{"compound": "3R-CuRhO2", "method": "PBE", "mean electron mass [m_e]": 0.53}
{"compound": "niobium ditelluride (NbTe2)", "system": "two-dimensional crystal", "method": "rSCAN", "work function [eV]": 5.22}
{"compound": "ordered GaP0.5Sb0.5", "space_group": "P-4m2", "method": "PBE", "bulk modulus [GPa]": 56}
{"compound": "cubic lanthanum orthoferrite", "space_group": "Pm-3m", "method": "r2SCAN", "net moment [μB/atom]": 0.83, "expt.": "LaFeO3 (orthorhombic perovskite, Pnma): saturation moment per atom 0.0088 μB (single crystal, in a saturating field, weak ferromagnetic moment of canted antiferromagnet, bulk)"}
{"compound": "SbTaS4", "space_group": "Cm", "system": "P = 4.5 GPa", "method": "LDA", "density of states within about 0.2 eV of the Fermi level [states/eV per atom]": 0.292}
{"compound": "ordered PdGe0.5Si0.5", "space_group": "P2_1/m", "method": "PBEsol", "volume [Å³/atom]": 15.2}
{"compound": "In2NP", "space_group": "P3m1", "system": "+0.8% equibiaxial strain in (10-10)", "method": "PBEsol", "volume [Å³/atom]": 20.3}
{"compound": "GeSi2N4", "space_group": "R3m", "system": "at 2.5 GPa", "method": "HSE06@PBE", "theoretical band gap [eV]": 4.00}
{"compound": "ordered WS1.5Se0.5", "space_group": "P-3m1", "method": "GW (G0W0@PBE)", "theoretical band gap [eV]": 1.13}
{"compound": "TiSeTe", "system": "two-dimensional crystal", "method": "PW91", "density of states within about 0.2 eV of the Fermi level [states/eV per atom]": 0.432}
{"compound": "AgLi3Se2", "space_group": "R-3m", "method": "r2SCAN", "remark": "doubtful", "volume [Å³/atom]": 17.5}
{"compound": "chromium tantalum nitride (CrTaN2)", "space_group": "P4/mmm", "method": "PBE", "remark": "doubtful: it includes the strain energy of another functional's geometry", "energy of formation [eV/atom]": -0.68}
{"compound": "lanthanum lutetium oxide (La5LuO9)", "space_group": "P3m1", "method": "PBE", "lattice constant a [Å]": 3.890, "lattice constant c [Å]": 18.35, "density [g/cm³]": 7.000, "mean distance to the nearest neighbour [Å]": 2.389}
{"compound": "Ag2CaO2", "space_group": "C2/c", "method": "revPBE", "elastic Debye temperature [K]": 193.3}
{"compound": "zirconium(IV) chloride (ZrCl4)", "space_group": "P2/c", "system": "+2.4% equibiaxial strain in (010)", "method": "HSE06@PBE", "theoretical smallest direct gap [eV]": 5.231}
{"compound": "rutile germania", "space_group": "P4_2/mnm", "system": "+1% equibiaxial strain in (001)", "method": "PBE", "remark": "doubtful", "mean electronic relative permittivity": 4.608, "long-wavelength refractive index (mean over directions)": 2.147, "expt.": "unstrained GeO2 (P42/mnm): electronic permittivity 4.4 (along c); unstrained GeO2 (tetragonal, rutile, P42/mnm): refractive index 2.05"}
{"compound": "intermetallic FeIr", "space_group": "R-3m", "system": "+3% equibiaxial strain in (0001)", "method": "PBEsol", "lattice constant a [Å]": 2.731, "lattice constant c [Å]": 12.44, "density [g/cm³]": 15.39, "mean distance to the nearest neighbour [Å]": 2.604, "shortest distance from Fe to its first shell of neighbours [Å]": 2.604, "longest distance from Fe to its first shell of neighbours [Å]": 2.731}
{"compound": "ABW-type CsAlSiO4", "method": "PBEsol", "lattice constant a [Å]": 9.012, "lattice constant b [Å]": 9.402, "lattice constant c [Å]": 5.424, "density [g/cm³]": 3.642, "mean distance to the nearest neighbour [Å]": 1.853, "shortest distance from Al to its first shell of neighbours [Å]": 1.742, "expt.": "a = 8.875, b = 9.414, c = 5.435 Å (diffraction, on the paper's own axes)"}
{"compound": "PbVH8", "space_group": "Amm2", "method": "PBEsol", "remark": "not the ground state", "volume [Å³/atom]": 8.3}
{"compound": "vanadium tantalum titanium carbide (VTaTiC3)", "space_group": "P3m1", "method": "PBEsol", "energy of formation [eV/atom]": -0.71}
{"compound": "zinc vanadium nitride (Zn3VN3)", "space_group": "P6_3/mmc", "method": "PBEsol", "density [g/cm³]": 5.830, "mean distance to the nearest neighbour [Å]": 1.877, "lattice constant a [Å]": 6.515, "lattice constant c [Å]": 4.480, "mean distance from the Zn site to its 5 nearest neighbours [Å]": 2.268}
{"compound": "lutetium vanadium oxide (LuVO3)", "space_group": "Pm-3m", "method": "SCAN", "theoretical band gap [eV]": 0.00}
{"compound": "ZrPtS2Se2", "system": "sheet, +0.75% uniaxial strain in its plane, at right angles to a shortest lattice vector", "method": "revPBE", "hole mass (harmonic mean over directions) [m_e]": 0.363}
{"compound": "Ga3TeSeS", "system": "two-dimensional crystal, +3% in-plane biaxial strain", "method": "r2SCAN", "mean distance to the nearest neighbour [Å]": 2.457, "height between the outermost atoms [Å]": 5.094, "shortest distance from Te to its first shell of neighbours [Å]": 2.659, "longest distance from Te to its first shell of neighbours [Å]": 2.707}